Simulation summary

In experiments on PtSe2 (P-3m1), the volume is 20.18 Å³/atom (diffraction). At the r2SCAN+rVV10 level, platinum(IV) selenide (P6$_3$/mmc, no. 194) shows a volume of 21.0 Å³ per atom.
Experimentally, unstrained Fe3Pt (Pm-3m) has an ordered moment of 2.7 μB (for Fe). According to v2-sregTM, L12-ordered Fe$_3$Pt (+4.5% uniaxial strain along [110], other dimensions held) has a mean Fermi velocity of 3.165 10⁵ m/s, a spin polarisation near the Fermi level of -69.00 % and a largest spin moment on one atom of 2.898 μB.
According to DFT-PBEsol, scandium sesquitelluride (R$\bar{3}$c, no. 167) (remark: doubtful: the gap is so narrow that the bands may be crossed or inverted) has a theoretical smallest direct gap of 0.206 eV.
According to LAK, Ti$_2$MoAl$_3$ (Cmmm, no. 65) has a theoretical band gap of 0.00 eV.